First-principles data

rhombohedral GdBiI$_{6}$ (R3)
functional: r²SCAN+rVV10
computed monolayer E$_{g}$,dir − E$_{g}$: 0.04 eV
ionisation energy of a free-standing layer: 6.81 eV
vacuum level difference across the freestanding monolayer: 0.00 eV
computed band gap increase from bulk to freestanding monolayer: 0.12 eV
areal magnetization of an isolated monolayer: 14.0 μB per nm²

trigonal LiCuAuSn (P$\bar{3}$m1)
functional: r²SCAN
K$_{0}$: 83 GPa

hexagonal KLaO$_{2}$ (P6$_{3}$/mmc)
functional: r²SCAN+rVV10
volume per atom: 18.4 Å3/atom
expt.: KLaO2 (R-3m): volume = 18.49 Å³/atom (diffraction)

CrVCl4 (C2/c)
functional: PBE+U
altermagnetic (AM) stabilisation energy ΔE = min(E$_{non}$-AM) − min(E$_{AM}$): 7.4 meV per magnetic atom
average altermagnetic (AM) splitting of opposite-spin bands: 0.029 eV
largest altermagnetic splitting between spin-up and spin-down bands: 0.13 eV

tetragonal MoO(PO$_{4}$) (P4/n)
functional: r²SCAN
computed band-gap energy: 1.49 eV

tetragonal YPdSi (P4/nmm)
functional: r²SCAN
volume per atom: 19.5 Å3/atom

LiTlO (R-3m)
functional: rev-vdW-DF2
volume per atom: 15.7 Å3/atom

B1 LaN
functional: HSE
computed band-gap energy: 0.79 eV

rhombohedral CrTiN$_{2}$ (R$\bar{3}$m)
functional: GGA-PBE
largest atomic magnetic moment: 2.00 μ_B
volume magnetization μ$_{0M}$: 0.65 T
absolute value of the spin polarization at E$_{F}$: 72 %
energy of the lowest non-ferromagnetic order relative to the ferromagnetic state: 63 meV per magnetic atom

TiVO2 (R-3m)
functional: r²SCAN
shear modulus G: 85 GPa
elastic modulus (E): 224 GPa

rhombohedral Pt$_{2}$Cd$_{7}$Zn (R$\bar{3}$m)
functional: r²SCAN
density: 8.80 g/cm^3
decomposition energy ΔE$_{d}$ (compound minus competing phases): 19 meV atom⁻¹
atomization energy per atom: 2.29 eV/atom
total density of states (TDOS) at E$_{F}$: 0.22 per eV per atom

MoSiSe3 (P-1)
functional: r²SCAN linear response
paramagnetic Curie temperature θ$_{p}$ from linear-response theory: -868 K

MnFeAsO6 (P-421m)
functional: r²SCAN+U
enthalpy of formation: -1.61 eV/atom

tetragonal TiWC$_{2}$ (I4$_{1}$/amd)
functional: r²SCAN
magnetic moment: 0.00 μB/atom

Cr2VWO8 (Immm)
functional: r²SCAN+U
density: 6.30 g/cm^3
decomposition energy ΔE$_{d}$ (compound minus competing phases): 5 meV atom⁻¹

orthorhombic MgMn$_{2}$CrN$_{4}$ (Pmn2$_{1}$)
functional: r²SCAN
density: 4.30 g/cm^3
decomposition energy ΔE$_{d}$ (compound minus competing phases): 149 meV atom⁻¹
atomization energy per atom: 4.49 eV/atom